Task: estimate the r²SCAN+U+rVV10 result for Mn2IBrCl2 (#160).
Answer: C11 63.3 GPa, C12 20.4 GPa, C13 9.3 GPa, C33 24.7 GPa, C44 6.2 GPa and C14 -1.5 GPa

Task: estimate the r2SCAN result for Ca2Ag3Zn4Al (#115).
Answer: CIELAB lightness L* 91, CIE a* 1, colour coordinate b* 7 and colour coordinate C* (CIELAB) 7

Task: estimate the r2SCAN result for Ta2VRh (Ama2).
Answer: interband contribution to ε2 at 0.5 eV 99, interband contribution to ε2 at 0.75 eV 74, interband contribution to ε2 at 1 eV 53, interband contribution to ε2 at 1.25 eV 49, interband contribution to ε2 at 1.5 eV 50 and interband contribution to ε2 at 2 eV 42

Q: What does r2SCAN give for Ni4AuS8 (#216)?
A: The Ni 3d PDOS per atom integrated over occupied states is 8.5, the mean energy of the filled nickel 3d states measured from the Fermi level is -3.27 eV, the Au 5d PDOS per atom integrated over occupied states is 9.4, the mean energy of the filled gold 5d states measured from the Fermi level is -4.76 eV, the S 3p PDOS per atom integrated over occupied states is 4.5 and the mean energy of the filled sulfur 3p states measured from the Fermi level is -4.19 eV.

Task: estimate the r2SCAN result for ScTiCu4ZnAl (#123).
Answer: dNN(Cu–Al) 2.57 Å, dNN(Ti–Cu) 2.57 Å, dNN(Cu–Zn) 2.67 Å and dNN(Sc–Cu) 2.67 Å

Q: What does r²SCAN+rVV10 give for Sc4MgSb5 (Immm)?
A: The N(EF) is 0.27 per eV per atom.

Task: estimate the r2SCAN result for Sc6PdZn5 (#65).
Answer: dNN(Sc–Zn) 2.85 Å and dNN(Sc–Pd) 2.86 Å

Q: What does HSE06 give for Sr2CeF8 (I-42m)?
A: The calculated Eg (direct) is 4.97 eV, the calculated Eg (with SOC) is 4.84 eV and the calculated minimum direct band gap with spin-orbit coupling is 4.84 eV.

Q: What does r2SCAN give for BaAuInAl2 (#107) (remark: metallic, and in good metals electrons carry most of the heat)?
A: The B/G is 1.79, the speed of longitudinal sound waves is 3.92 km s⁻¹, the shear sound velocity is 2.22 km s⁻¹, the average acoustic velocity is 2.47 km s⁻¹, the Debye temperature θD is 253 K and the κph,min is 0.55 W/mK.

Task: estimate the r²SCAN+rVV10 result for LaFeB (P4/nmm).
Answer: interband contribution to ε2 at 0.5 eV 70, interband contribution to ε2 at 0.75 eV 54, interband contribution to ε2 at 1 eV 35, interband contribution to ε2 at 1.25 eV 30, interband contribution to ε2 at 1.5 eV 22 and interband contribution to ε2 at 2 eV 16

Task: estimate the r2SCAN result for Ru3AlGe2 (#65).
Answer: dNN(Ru–Ge) 2.55 Å and dNN(Ru–Al) 2.58 Å

Task: estimate the r2SCAN result for Au5Al3 (#123).
Answer: hyperbolic bandwidth 0.00 eV and interband ε2 averaged over 800–2500 nm 38

Q: What does r2SCAN give for CaLaMgZn (P4mm)?
A: The N(EF) is 0.88 per eV per atom.

Q: What does r2SCAN give for LaYAg4 (Cmmm)?
A: The plasma frequency ωp is 3.82 eV, the root-mean-square Fermi velocity is 5.37 ×10⁵ m/s, the ρ0λ product is 19.3 ×10⁻¹⁶ Ω m², the smallest principal plasma frequency is 3.55 eV, the max. plasma freq. is 4.16 eV and the best-axis ρλ is 17.3 ×10⁻¹⁶ Ω m².

Task: estimate the r2SCAN result for Ca5Sn2 (#66).
Answer: N(EF) with SOC 0.18 per eV per atom

Q: What does r2SCAN give for Zr4CON2 (P2/m)?
A: The N(EF) is 0.28 per eV per atom.

Q: What does r2SCAN give for Ni2RhPt9 (#123)?
A: The mean Bader atomic volume of nickel is 9.9 Å³, the mean Bader atomic volume of rhodium is 13.3 Å³ and the mean Bader atomic volume of platinum is 15.7 Å³.

Task: estimate the r²SCAN+rVV10 result for Tl2PbIn2I6 (#12).
Answer: ΔHf -0.61 eV atom⁻¹

Task: estimate the r²SCAN+U result for CuFeTeO6 (#102).
Answer: effective DOS Nv (T = 300 K) 8.8e+19 cm⁻³, energy offset ΔE to the next same-spin valence band 0.00 eV and energy offset to the valence-band maximum of the other spin channel 0.03 eV

Q: What does r2SCAN give for LaNi4Ga (#187)?
A: The modulus of elasticity in shear is 57.1 GPa, the E-modulus is 150 GPa, the Poisson's ratio is 0.32, the ρ is 8.34 g/cm3, the B is 137 GPa and the elastic anisotropy index Aᵁ is 0.18.

Task: estimate the r²SCAN+rVV10 result for SrCu (#194).
Answer: interband contribution to ε2 at 3 eV 4.3 and interband contribution to ε2 at 5 eV 2.2

Q: What does r²SCAN+U give for SnVO(PO4) (#2)?
A: The magnetic moment per atom is 0.00 μB per atom.

Q: What does r²SCAN+U give for BiMnGeO5 (#15)?
A: The electron effective mass along an axis tilted 14 degrees from [101] is 1.4 m_0 and the electron effective mass along an axis tilted 11 degrees from [10−1] is 1.9 m_0.

Task: estimate the r2SCAN result for La3GdO4Cl4 (#25).
Answer: conduction-band effective mass along b 3.8 m_0, electron effective mass along the a axis 3.9 m_0 and electron mass parallel to the c-axis 6.4 m_0

Task: estimate the r2SCAN result for Zr4GeAs (P4/mcc).
Answer: average QTAIM charge of Zr 0.78 e, average QTAIM charge of Ge -1.61 e and average QTAIM charge of As -1.52 e

Q: What does r²SCAN+rVV10 give for C7H5CuN3O2 (#62)?
A: The μ0M is 0.063 T.

Q: What does r²SCAN+rVV10 give for Cs2IrI2Br4 (#139)?
A: The mean Bader atomic volume of cesium is 36.5 Å³, the mean Bader atomic volume of iridium is 16.7 Å³, the mean Bader atomic volume of iodine is 42.1 Å³ and the mean Bader atomic volume of bromine is 34.5 Å³.

Q: What does r²SCAN+U+rVV10 give for RbCdMnBr5 (C2/c)?
A: The CBM effective mass is 0.51 m_0.

Q: What does HSE06 give for Te (Pnnm)?
A: The calculated bandgap energy is 0.00 eV.
In the lab, Te (trigonal, P3121) shows a band gap of 0.32 eV (quoted from earlier literature).

Task: estimate the r2SCAN result for Mg2Pd5Pt5 (#12).
Answer: interband ε2 averaged over 800–2500 nm 59

Task: estimate the r²SCAN+rVV10 result for La3SnTe2 (#71) (remark: metallic, and in good metals electrons carry most of the heat).
Answer: r²SCAN Wiedemann-Franz electronic thermal conductivity κel at 300 K 26 W/mK, B/G 1.82, speed of longitudinal sound waves 3.90 km s⁻¹, shear sound velocity 2.20 km s⁻¹, average acoustic velocity 2.44 km s⁻¹, Debye temperature θD 224 K and κph,min 0.44 W/mK

Q: What does r2SCAN give for LaYPd4Al2 (P-6m2)?
A: The average volume per atom is 19.7 Å³ per atom.